FeSO3 (R-3): theory against experiment

Volume: calculated: r2SCAN+U 12.31 Å³/atom | experiment: 12.26 Å³/atom (diffraction)